Calculated properties

Formula, Symmetry, System, Method, Computed bandgap energy [eV], experiment
LuWO4, P2/c, +1.6% biaxial strain in the (010) plane, BEEF-vdW, 0.0, -
AuLiCuPSe4, I-4, +0.5% uniaxial strain along [001], SCAN0, 2.3, -
Rb4AuHCl2, P2/m, -, GGA-PBEsol, 2.4, -
Rb2CaCd2Te4, C2/m, lattice fixed to that of Cs2CaCd2Te4, GGA-PBEsol, 1.3, -
LaIrGa5, P4/mmm, -, HSE, 0.0, -
MgLuNO, P4/mmm, lattice fixed to that of MgScNO, HSE, 1.5, -
B2PSb, R3m, +1.5% [0001] uniaxial strain, HSE, 0.8, -
InMgBi, F-43m, pressure: 3 GPa, TASK, 0.0, -
Cd4Se3O, Cm, -, GGA-PBEsol, 0.0, -
silver aluminum diselenide, R-3m, -, GW (G₀W₀@HSE06), 2.3, AgAlSe2 (I-42d): band gap = 2.55 eV
LiO2Cl, Cmcm, pressure: 1 GPa, HSE06+D3, 4.6, -
Sr2HfO3F2, P4/nmm, -, HISS, 6.0, -